HSE06 hybrid DFT run on layered Li2MnO3 (space group C2/m), neutral Li vacancy (site 3 of 3), 36-atom cell finished: calculated widest gap near the Fermi level = 3.356 eV, calculated gap between filled and empty levels = 0.183 eV, net spin moment of the cell = 1 μB, largest spin moment on one atom = 2.867 μB [experiment: undoped Li2MnO3 (C2/m): band gap = 2.17 eV (powder, diffuse reflectance)]